the palladium chromium telluride Pd2CrTe4 (C2/m, no. 12) (spins 90° spiral) was studied in DFT (LDA) (remark: doubtful), where its net magnetic moment μ equals 0.00 Bohr magnetons per atom.
Within DFT (LDA), the tin yttrium sulfide SnY4S7 (P-3m1, no. 164) is found to have a volume per atom of 23.8 Å³/atom.
Within r²SCAN+D3(BJ), the niobium molybdenum tungsten selenide Nb2MoWSe8 (Pm, no. 6) (-1% biaxial strain in the (001) plane) is found to have a lattice parameter a of 5.802 angstrom, a unit-cell edge length b of 3.350 angstrom, a lattice parameter c of 12.99 angstrom, a ρ_calc of 7.298 g/cc, a mean nearest-neighbour distance of 2.550 angstrom and a shortest bond length from W to its first coordination sphere of 2.530 angstrom.
Within DFT-PBEsol, AgAuSn8 (C222) is found to have a formation energy from the elements of -0.08 eV atom⁻¹.
Within MACE-MPA-0 (machine-learned potential), WHf2S4Se2 (P3m1) (remark: doubtful: it includes the strain energy of another functional's geometry) is found to have a formation energy from the elements of -1.08 eV atom⁻¹.
intermetallic Sc4TiMnCu6 (P-3m1, no. 164) was studied in PBEsol+DMFT, where its maximum PM-phase persistent d-shell moment equals 3.082 μ_B and its highest instantaneous on-site magnetic moment of the d electrons equals 3.327 μ_B.
In experiments on unstrained ZnV2O6 (C2), the volume is 11.07 Å³/atom (diffraction). Within SevenNet-0+D3(BJ) (machine-learned potential), brannerite-type ZnV2O6 (+1% uniaxial strain along [001]) is found to have a volume per atom of 11.4 Å³/atom.
the gold silver bromide AuAgBr5 (C2/m, no. 12) (+0.8% biaxial strain in the (100) plane) was studied in r²SCAN+D3(BJ), where its lattice parameter a equals 11.90 angstrom, its unit-cell edge length b equals 5.187 angstrom, its lattice parameter c equals 7.843 angstrom, its ρ_calc equals 5.202 g/cc, its mean nearest-neighbour distance equals 2.488 angstrom and its shortest bond length from Au to its first coordination sphere equals 2.443 angstrom.
Within DFT (LDA), the thallium cadmium mercury selenide Tl4CdHgSe4 (P2/m, no. 10) (remark: doubtful: the gap is so narrow that the bands may be crossed or inverted) is found to have a calculated band gap of 0.12 eV.
ZnIn2GeO6 (R3, no. 146) (-2.4% uniaxial strain along [0001]) was studied in MVS, where its calculated band gap equals 2.64 eV.
Within HSE12, the manganese titanium antimonide MnTiSb2 (P-3m1, no. 164) is found to have a volume per atom of 22.4 Å³/atom.
Within vdW-DF-cx, the tantalum cobalt nickel silicide Ta2Co3NiSi4 (P-4m2, no. 115) is found to have a net magnetic moment μ of 0.05 Bohr magnetons per atom.
Within DFT-HSE06, intermetallic Pt4Co4Ga (I4/mmm, no. 139) is found to have a net magnetic moment μ of 1.04 Bohr magnetons per atom.
Within rev-vdW-DF2, PbCdSe2 (Pmmn) (on the lattice of PbZnSe2) is found to have a modulus of rigidity (Hill average) of 17.26 GPa, an aggregate Young's modulus Y (VRH) of 45.63 GPa, a Hill-averaged Poisson ratio of 0.322, a vL (polycrystal) of 3.002 km/s, a polycrystalline transverse sound velocity of 1.539 km/s and a Debye temperature from elastic wave velocities of 170.6 K.
the ruthenium chromium arsenide RuCrAs2 (Pmc2_1, no. 26) was studied in v2-sregTM, where its net magnetic moment μ equals 0.64 Bohr magnetons per atom.
In the lab, MnFe2Al (Fm-3m) shows a saturation moment per atom of 0.295 μB (spontaneous magnetisation). Within DFT-r2SCAN, MnFe2Al (P4/mmm) is found to have a net magnetic moment μ of 2.01 Bohr magnetons per atom.
the chromium indium oxide CrInO4 (P-3m1, no. 164) was studied in mBEEF (remark: doubtful: it includes the strain energy of another functional's geometry), where its formation energy from the elements equals -1.66 eV atom⁻¹.
ZnInPTe (R3m) was studied in DFT-PBEsol, where its ρ_calc equals 5.311 g/cc, its mean nearest-neighbour distance equals 2.455 angstrom, its lattice parameter a equals 4.209 angstrom, its lattice parameter c equals 20.72 angstrom and its average distance from the Te site to its 4 nearest neighbors equals 2.673 angstrom.
Within PET-OMat-S (machine-learned potential), the lanthanum copper antimonide La3Cu3Sb4 (I-43d, no. 220) (+1.5% biaxial strain in the (110) plane, other dimensions held) is found to have an E_strained − E_unstrained of 5.371 meV atom⁻¹ and a mean in-plane stress σ∥ (positive = tensile) of 2.278 GPa.
Within DFT-r2SCAN, Ge4Sn2STe5 (P3m1) is found to have a lowest Γ-point phonon frequency excluding acoustic modes (imaginary reported as negative) of 26.62 cm^-1.
stannite Cu2HgGeS4 (-3% biaxial strain in the (110) plane, other dimensions held) was studied in DFT-r2SCAN, where its E_strained − E_unstrained equals 21.21 meV atom⁻¹ and its mean in-plane stress σ∥ (positive = tensile) equals -6.077 GPa.
intermetallic TiWCo9Cu (R3m, no. 160) (-0.75% uniaxial strain along [1-100]) was studied in EAM (force field), where its volume per atom equals 12.1 Å³/atom.
Within DFT-PBEsol, intermetallic Al8Pb (I4/mmm, no. 139) is found to have a lowest Γ-point phonon frequency excluding acoustic modes (imaginary reported as negative) of 48.75 cm^-1.
Na3TeF (Pm-3m, no. 221) (+0.5% biaxial strain in the (001) plane) was studied in DFT-r2SCAN, where its volume per atom equals 20.4 Å³/atom.
Within DFT (LDA), the sodium mercury fluoride Na2HgF6 (Fm-3m, no. 225) is found to have a N(E) within ~0.2 eV of EF of 0.674 states/eV per atom.
the cesium lead fluoride Cs2PbF6 (Fm-3m, no. 225) (on the lattice of Cs2SnF6) was studied in GW (G0W0@HSE06), where its calculated band gap equals 8.06 eV.
Within PET-MAD-S 1.6 (machine-learned potential), Sc3InGa2Al4Sb10 (C2, no. 5) (remark: without LO-TO splitting) is found to have a top zone-centre optical mode of 322 cm^-1.
intermetallic MnAl2Sn (P6_3/mmc, no. 194) was studied in MACE-MPA-0 (machine-learned potential), where its formation energy from the elements equals 0.02 eV atom⁻¹.
As measured, MoN (P63mc) at ambient pressure has a volume of 10.01 Å³/atom (diffraction). delta-MoN (P6_3mc, no. 186) (at 5 GPa) was studied in PET-MAD-S 1.6 (machine-learned potential), where its volume per atom equals 9.9 Å³/atom.
HgGeSe (P2_1/m, no. 11) was studied in DFT-r2SCAN (remark: doubtful: it relaxed to a cell whose proportions differ from the given one's by over 8%), where its formation energy from the elements equals -0.10 eV atom⁻¹.
Sr2HgGe (Fm-3m) was studied in TASK (remark: doubtful), where its imaginary refractive index (589 nm) equals 3.873 and its imaginary refractive index (193 nm) equals 1.622.
Within HSEsol, LiSbF6 (Fm-3m, no. 225) is found to have a calculated minimum direct band gap of 7.385 eV.